DFT results

crystal & space group & theory & mean atomic volume [Å3/atom] & experimental value \\
\hline
Ho$_{2}$Fe$_{3}$Sb$_{4}$ & I4/mmm & PBE & 21 & - \\
damiaoite (PtIn$_{2}$) & - & PBEsol & 22 & volume 21.48 Å³/atom (diffraction) \\